DFT-PBEsol run on ordered Hf0.5Zr0.5S2(0 1 0) surface (space group P2_1/c), 12.5 Å film finished: average distance from each atom to its closest neighbor = 2.459 Å, vertical distance between the film's topmost and bottommost nuclei = 11.85 Å, closest atom–atom distance = 2.424 Å
DFT-PBE run on ZrSiO4 (space group I-4m2) finished: atomic volume = 11.8 Å3/atom [experimental value: ZrSiO4 (I41/amd): volume 10.86 Å³/atom (diffraction)]
DFT (LDA) run on sodium tungsten oxide Na2WO4 (space group Fd-3m) finished: calculated width of the largest electronic gap close to E_F = 4.887 eV, calculated gap between the highest occupied and lowest unoccupied levels = 4.887 eV
DFT-PBEsol run on Mo2CeCSi2 (space group Cmmm), under +1% of biaxial strain in the (110) plane (on the ordered crystal's own axes) finished: lattice constant a = 5.869 Å, cell length b = 5.974 Å, unit cell dimension c = 5.351 Å